Computed values

When LuNi4Ga [#216] is calculated with r²SCAN, the formation energy is -0.4 eV per atom.

We ran SCAN on WVSiGe3 [#38] and found that its formation energy is -0.1 eV per atom.

We ran HSE on Y2CuGa [#225] (remark: doubtful: it includes the strain energy of another functional's geometry) and found that its formation energy is -0.5 eV per atom.

We ran GGA-PBEsol on GaAl2BP4 [#6] and found that its formation energy is -0.4 eV per atom.

We ran r²SCAN on Cu2HgSiS4 [#121] and found that its formation energy is -0.5 eV per atom.

When HfTa3Nb2C6 [#156] is calculated with vdW-DF3-opt2, the formation energy is -0.8 eV per atom.

We ran rev-vdW-DF2 on TaTiSi [#139] and found that its formation energy is -0.6 eV per atom.

We ran GGA-PBEsol on HfFeIrZn [#216] and found that its formation energy is -0.4 eV per atom.

We ran DFT-LDA on BaIrNiAu [R3m] and found that its formation energy is -0.1 eV per atom.

When SrSbAs [#156] is calculated with SevenNet-l3i5 (machine-learned potential) (remark: doubtful), the formation energy is -0.6 eV per atom.

When CuIrGeS4 [#74] is calculated with SOGGA, the formation energy is -0.5 eV per atom.

We ran HSE on CdIn2SiAs4 [I-42m] and found that its formation energy is -0.3 eV per atom.

We ran TM on Ca2Al2Se5 [#164] (remark: doubtful: it includes the strain energy of another functional's geometry) and found that its formation energy is -1.3 eV per atom.

When FeNiF6 [#148] is calculated with r²SCAN (remark: doubtful: the run may have ended in a false, metastable or unconverged electronic or spin state), the formation energy is -2.2 eV per atom.

When Ba2Cd3AuGe4 [#21] is calculated with r²SCAN, the formation energy is -0.5 eV per atom.

We ran r²SCAN on ordered Cs0.5K0.5CdP [#164] and found that its formation energy is -0.5 eV per atom.

We ran SevenNet-0 (machine-learned potential) on TiTa2Ge6 [#21] and found that its formation energy is -0.3 eV per atom.

We ran MS-PBEl on CaGa2B2O7 [#155] (remark: doubtful: it includes the strain energy of another functional's geometry) and found that its formation energy is -2.3 eV per atom.

We ran LAK on SrLaAgSn [#216] and found that its formation energy is -0.5 eV per atom.

We ran optB86b-vdW on HfAuAgZn [F-43m] and found that its formation energy is -0.3 eV per atom.

When Ta2Nb2CN [#44] is calculated with PET-OMat-S (machine-learned potential), the formation energy is -0.6 eV per atom.

When Ta2WNbC2 [#6] is calculated with GGA-PBEsol, the formation energy is -0.5 eV per atom.

Measurements on Hf2Rh (Fd-3m) find a formation enthalpy of -201 kJ/mol (give or take 0.016). When Hf2Rh [I4/mcm] is calculated with GGA-PBEsol, the formation energy is -0.6 eV per atom.

When ordered Zn2Ta0.5Nb0.5N3 [#8] is calculated with GGA-PBEsol, the formation energy is -0.5 eV per atom.